Calculated properties

1. (11-20)-oriented ordered Cd0.5Zn0.5S surface (space group P3m1, no. 156), 3.9 Å film: LDA electron affinity (EA) 3.7 eV
2. (11-20)-oriented ordered Cs0.5Na0.5F surface (space group R-3m, no. 166), 5.7 Å film: PBE surface energy γ 0.2 J m⁻²
3. (10-10)-oriented HfMnGe surface (space group P-62m, no. 189), 22.6 Å film: r²SCAN (remark: doubtful: it includes the strain energy of another functional's geometry) surface energy γ 2.4 J m⁻²
4. Sn2S3Se, neutral Se-on-S antisite (site 1 of 3) in a sheet, 36-atom cell: r²SCAN electron affinity (EA) 5.2 eV
5. (10-10)-oriented Al2Cu surface (space group P-3m1, no. 164), 5.0 Å film: PET-OMat-S (machine-learned potential) surface energy γ 1.0 J m⁻²
6. Na3AuO (space group Pm-3m, no. 221): PBEsol G_H 21.65 GPa, E_Hill 53.75 GPa, C11 69.44 GPa, C12 17.18 GPa, C44 19.09 GPa, maximum zone-centre vibrational frequency of the computational cell 368.5 cm-1
7. (11-20)-oriented Ga4C3 surface (space group R-3m, no. 166), 6.7 Å film: PBEsol computed electronic band gap 0.8 eV
8. ordered Hf0.5Zr0.5O2 (space group Cmmm, no. 65), titanium replacing zirconium (Ti_Zr), 1 in 4: r²SCAN a-axis lattice constant 6.797 angstrom, unit-cell edge length b 6.809 angstrom, lattice parameter c 3.197 angstrom, ⟨d_NN⟩ (dopant site, 6-fold coordination) 1.997 angstrom, relative change in volume per atom -2.450 %
9. (110)-oriented NaAgO surface (space group F-43m, no. 216), 5.9 Å film: PBE electron affinity (EA) 3.3 eV
10. Hf3O (space group R-3c, no. 167), fluorine replacing oxygen (F_O), 1 in 8: PBE average DOS within approximately ±0.4 eV of the Fermi level 0.498 states/eV per atom
11. K2TiF6 (space group P-3m1), Ca substituting for K, 1 in 6: PBE ⟨d_NN⟩ (dopant site, 12-fold coordination) 2.954 angstrom, relative change in volume per atom -0.413 %
12. Hf3ZrC2Si2 (space group Pm): MACE-MPA-0 (machine-learned potential) (remark: doubtful: the cell and its end members may not have kept one structure) energy of mixing ΔE_mix (reference states: Zr2CSi and Hf2CSi, both in space group Pmc21) -2.330 meV per atom
13. Sb2S3 (space group C2/m, no. 12), 2D sheet, 1 layer: PBEsol+D3 computed E_g (direct) 1.304 eV; vs measured: bulk Sb2S3 (Pnma): smallest direct gap = 1.72 eV (single crystal, optical absorption)
14. demicheleite-(Cl) (BiSCl): r2SCAN+D3(BJ) average volume per atom 26 Å³ per atom; vs measured: volume = 25.79 Å³/atom (diffraction)
15. SrCu4As2 (space group R-3m, no. 166): r2SCAN+D3(BJ) average DOS within approximately ±0.4 eV of the Fermi level 0.202 states/eV per atom
16. NaLiTaNbS6 (space group R3, no. 146): WC (remark: doubtful: it includes the strain energy of another functional's geometry) energy of mixing ΔE_mix (reference states: Li2TaNbS6 and Na2TaNbS6, both in space group R3) 12.39 meV per atom
17. WSiC2 (space group P3m1, no. 156), boron replacing carbon (B_C) (next to 3 Si and 1 W), 1 in 18: PBEsol a-axis lattice constant 3.111 angstrom, lattice parameter c 5.565 angstrom, ⟨d_NN⟩ (dopant site, 4-fold coordination) 1.986 angstrom, relative change in volume per atom 0.971 %
18. Ti2CN (space group Pmm2, no. 25): r²SCAN a-axis lattice constant 2.681 angstrom, unit-cell edge length b 2.974 angstrom, lattice parameter c 5.146 angstrom
19. ordered In0.5Al0.5Sb (space group P3m1, no. 156), selenium replacing antimony (Se_Sb) (site 5 of 6), 1 in 18: PBEsol (remark: doubtful) total magnetization of the cell 0.345 Bohr magnetons, largest single-site spin moment (m_max) 0.018 Bohr magnetons
20. Nb4TeS3Se4, 2D sheet: PBE average DOS within approximately ±0.4 eV of the Fermi level 0.511 states/eV per atom
21. (100)-oriented HfZrTi2O8 surface (space group I-4m2, no. 119), 10.2 Å film: HSE06 electron affinity (EA) 3.5 eV
22. BeBr2 (space group Ibam, no. 72), neutral fluorine at an interstitial site (F_i), 30-atom cell: PBE+D3(BJ) total magnetization of the cell 1 Bohr magnetons, largest single-site spin moment (m_max) 0.125 Bohr magnetons
23. PtSnMoSe6 (space group R3), sheet, 1 layer: r2SCAN+rVV10 (remark: doubtful) electron effective mass 1.13 mₑ
24. (11-20)-oriented InGaNSb surface (space group R3m, no. 160), 9.7 Å film: PET-OMat-S (machine-learned potential) surface energy γ 0.2 J m⁻²